First-principles data

rutile TiO2, uniaxial [110] strain of +1.5% by MACE-MPA-0 (machine-learned potential) => volume 10.8 Å^3/atom; vs observed: unstrained TiO2 (P42/mnm): volume 10.41 Å³/atom (diffraction)
BaSrZr2O6 in Amm2 by rigid-ion Morse (force field) (remark: doubtful) => volume 14.6 Å^3/atom
KScTi2O6 in Amm2 by DFT-r2SCAN => volume 11.8 Å^3/atom
W2Mo2S3Se5 in P3m1, +1.5% biaxial strain in the (0001) plane by PBE+D3(BJ) => volume 19.2 Å^3/atom
ordered W0.75Mo0.25Si2 in P2/m, (010) plane strained biaxially by -3.6% by DFT-PBEsol => volume 12.6 Å^3/atom
rock-salt TaC by optB88-vdW => volume 11.1 Å^3/atom; vs observed: volume 11.04 Å³/atom (diffraction)
Zn2NCl in P-4m2 by DFT-PBEsol => volume 17.0 Å^3/atom
KNaGe7 in P3m1 by DFT-PBE => volume 22.4 Å^3/atom